Computed values

1. orthorhombic calcium cadmium titanium oxide (CaCdTi₄O₈) [Amm2, No. 38]: r²SCAN average volume per atom 10.6 Å³ per atom
2. rhombohedral La-Y-Zn-Ga compound LaY₃Zn₃Ga [R3m, No. 160], R3m ordering, 50% unlike pairs: r²SCAN average volume per atom 23.7 Å³ per atom
3. tetragonal Sc-Ru-Ni compound Sc₂RuNi [P4/mmm, No. 123]: PET-OMat-S (machine-learned potential) average volume per atom 16.2 Å³ per atom
4. triclinic Br6 Pd1 S2 [P1̄, No. 2], at a pressure of 2 GPa: optB88-vdW average volume per atom 25.3 Å³ per atom
5. RuIr [P-3m1], -2% biaxial strain in the (0001) plane: vdW-DF average volume per atom 14.3 Å³ per atom
6. monoclinic titanium molybdenum tin sulfide (TiMo₂SnS₈) [P2/m, No. 10], at a pressure of 4 GPa: rev-vdW-DF2 average volume per atom 17.8 Å³ per atom
7. rhombohedral nickel copper antimonide (Ni₅CuSb₂) [R3̄m, No. 166]: r²SCAN average volume per atom 12.8 Å³ per atom
8. tetragonal CHN, at a pressure of 2 GPa: r²SCAN+rVV10 average volume per atom 10.6 Å³ per atom
9. orthorhombic Al-W compound AlW₃ [Immm, No. 71]: LDA average volume per atom 15.1 Å³ per atom
10. monoclinic americium bromide (AmBr₂) [P2₁/c, No. 14]: PBEsol (remark: doubtful) average volume per atom 30.5 Å³ per atom
11. Li4MnVP3O12 [P1]: SOGGA average volume per atom 11.1 Å³ per atom
12. PtAg3Cu4 [Pmm2], +1% biaxial strain in the (100) plane: PBEsol average volume per atom 13.9 Å³ per atom
13. fcc Xe: LDA average volume per atom 50.1 Å³ per atom
14. VCu3 [Pm-3m]: r²SCAN+rVV10 average volume per atom 12.5 Å³ per atom
15. C5H4F2OS2 [C2/c], +1% biaxial strain in the (100) plane: rVV10 average volume per atom 12.8 Å³ per atom
16. rhombohedral Li-Sc-Ir compound LiSc₄Ir₂ [R3̄m, No. 166]: r²SCAN average volume per atom 19.1 Å³ per atom
17. Hf8Cr [I4/mmm]: r²SCAN+rVV10 average volume per atom 20.8 Å³ per atom
18. orthorhombic Li-Ag-Cu compound Li₃Ag₂Cu [Amm2, No. 38], under biaxial strain of -2% in the (001) plane: r²SCAN average volume per atom 14.9 Å³ per atom
19. rhombohedral Hg2 Se4 Te1 Zn3 [R3m, No. 160]: Stillinger-Weber (force field) average volume per atom 25.9 Å³ per atom
20. C14H14N4S4 [P-1]: rVV10 average volume per atom 10.9 Å³ per atom
21. hexagonal zirconium chromium arsenide (Zr₆CrAs₂) [P6̄2m, No. 189], at a pressure of 5 GPa: PBEsol average volume per atom 18.3 Å³ per atom
22. Heusler MnCo2Si [Fm-3m], +1.2% biaxial strain in the (001) plane: TM average volume per atom 10.9 Å³ per atom; vs expt.: unstrained MnCo2Si (Fm-3m): volume = 11.09 Å³/atom (diffraction)
23. tetragonal tantalum boride (Ta₃B₂) [P4/mbm, No. 127], +0.5% [100] uniaxial strain: r²SCAN average volume per atom 12.6 Å³ per atom
24. LaPdAuSn2 [P4/nmm], +0.75% uniaxial strain along [110]: PET-MAD-S 1.6 (machine-learned potential) average volume per atom 23.4 Å³ per atom